Calculations on a neutral Be vacancy in α-quartz BeF2 [P3121] (27-atom cell) with DFT-PBEsol yield a net spin moment of the cell of 2 μB and a largest spin moment on one atom of 0.448 μB.

With DFT-PBEsol, we obtain for a (001) film of BaCl2 (about 9 Å thick, with Br for the outermost Cl) an electron affinity of 1.8 eV.

With rev-vdW-DF2, we obtain for CdMnCl4 [C2/m] a lattice constant a of 11.80 Å, a lattice constant b of 3.752 Å, a lattice constant c of 6.540 Å, a density of 3.608 g/cm³, a mean distance to the nearest neighbour of 2.559 Å and a β of the conventional cell of 100.6 °.

With PBE+D3(BJ), we obtain for a 2D slab of CdCl2 [P-4m2] (4 layers) an ionization potential of 7.8 eV.

Calculations on a 2D slab of BN [P-6m2] (1 layer) with DFT (LDA) yield an ionization potential of 6.1 eV.

Calculations on a 2D slab of CaH2O2 with WC yield an electron affinity of 1.2 eV.

With DFT (r2SCAN), we obtain for ordered Mg1.5Cd0.5PbO4 [R-3m] (remark: doubtful: it includes the strain energy of another functional's geometry) an energy of mixing from Cd2PbO4 and Mg2PbO4 in the Fd-3m structure of 29.80 meV/atom.

Calculations on B2 YRh [Pm-3m] with DFT-PBE (remark: doubtful: it includes the strain energy of another functional's geometry) yield a formation energy of -0.8 eV per atom. In the lab, it shows a formation enthalpy of -152.2 kJ/mol (powder, direct synthesis calorimetry at 1473 K).

With DFT (LDA), we obtain for the (110) facet of ordered K0.5Na0.5Au [P4/mmm] (10.7 Å film) a work function of 3.2 eV.

With PET-OMAD-S (machine-learned potential), we obtain for Hf3CN2 [C2/m] a bulk modulus of 252 GPa.

With hybrid DFT (HSE06), we obtain for the (001) surface of CsI3 [Pnma] (10.1 Å film) a computed smallest direct gap of 2.740 eV. In experiments on bulk CsI3 (Pnma), the band gap is 1.79 eV (single crystal).

Calculations on Pt3S2Se4 [P3m1] with SCAN yield a density of states within about 0.4 eV of the Fermi level of 0.116 states/eV per atom.

Calculations on RuCoAl2 [R-3m] with AM05 (remark: doubtful: it includes the strain energy of another functional's geometry) yield a formation energy of -0.6 eV per atom.

With CHGNet 0.3.0+D3(BJ) (machine-learned potential), we obtain for a 2D slab of BiSbSe3 [Cm] (2 layers) a cleavage energy of 0.5 J/m².

With DFT-PBEsol, we obtain for a film, in (111) orientation, of Au3Cu (about 9 Å thick) (remark: doubtful) a density of states within about 0.2 eV of the Fermi level of 0.233 states/eV per atom.

With hybrid DFT (HSE06), we obtain for a sheet of GeBiScTe4 a computed widest gap near the Fermi level of 1.250 eV and a computed gap between filled and empty levels of 1.250 eV.

With DFT-PBE, we obtain for a neutral sulfur-on-selenium antisite in Zn3SSeTe [P3m1] (24-atom cell, from the pure elements) (remark: doubtful: it includes the strain energy of another functional's geometry) a formation energy of -0.2 eV.

Calculations on a neutral gold-on-platinum antisite (next to 12 Pt) in Pt7Au [Fm-3m] (32-atom cell) with DFT-PBEsol yield a mean outward shift of the defect site's first shell of neighbours of 0.017 Å and a largest shift of a host atom of 0.017 Å.

Calculations on the (0001) surface of alpha-quartz SiO2 [P3121] (9.1 Å film) with PBE+D3 yield an electron affinity of 4.8 eV. As measured, SiO2 (phase not stated) has an electron affinity of 0.9 eV.

With r²SCAN+SOC, we obtain for a neutral tantalum vacancy defect (12-fold site) in Ta3V3B4 [P2/m] (30-atom cell) a density of states within about 0.4 eV of the Fermi level of 0.427 states/eV per atom.

With DFT (r2SCAN), we obtain for B2 CsH (remark: doubtful: it includes the strain energy of another functional's geometry) a formation energy of -0.2 eV per atom. In experiments on CsH (Fm-3m), the formation enthalpy is -54.2 kJ/mol, or -0.281 eV per atom (at 298 K, from a table of recommended values).

With vdW-DF-cx, we obtain for YNiPt4 [Cmmm] a computed band gap of 0.0 eV.

With hybrid DFT (HSE06), we obtain for a 2D slab of As a computed widest gap near the Fermi level of 1.263 eV and a computed gap between filled and empty levels of 1.263 eV.

With MACE-MPA-0 (machine-learned potential), we obtain for PtCu5 [C2/m] a bulk modulus of 147 GPa.

With PET-OMat-S (machine-learned potential), we obtain for the (010) facet of Fe3CoPdNi [Amm2] (3.6 Å film) a surface energy of 2.1 J/m².

With DFT-PBEsol, we obtain for ordered Mg0.5Cd0.5ZnGeO4 [Imm2] a volume of 11 Å³ per atom.

With PBE0, we obtain for Cs6Y2ScAs3Se3 [P-62m] a computed band gap of 0.9 eV.

Calculations on the (010) facet of TaMo [Cmmm] (14.0 Å film) with DFT-PBE yield a work function of 4.6 eV.

With DFT-PBE, we obtain for Cd3S2Se [P3m1] a lattice constant a of 4.249 Å and a lattice constant c of 20.79 Å.

Calculations on gallium at the zinc position in perovskite KZnF3 (12.5% Ga) with DFT (r2SCAN) yield a lattice constant a of 4.072 Å, a mean distance from the doped site to its 6 nearest neighbours of 2.016 Å and a change in volume per atom of 1.625 %.

Calculations on a neutral germanium vacancy defect (next to 4 Si) in ordered Si0.5Ge0.5 [I-4m2] (30-atom cell, Si-rich) with PET-OMat-S (machine-learned potential) yield a formation energy of 3.5 eV.

With vdW-DF, we obtain for the (110) surface of CoSbO4 [Imma] (4.2 Å film) a surface energy of 0.9 J/m².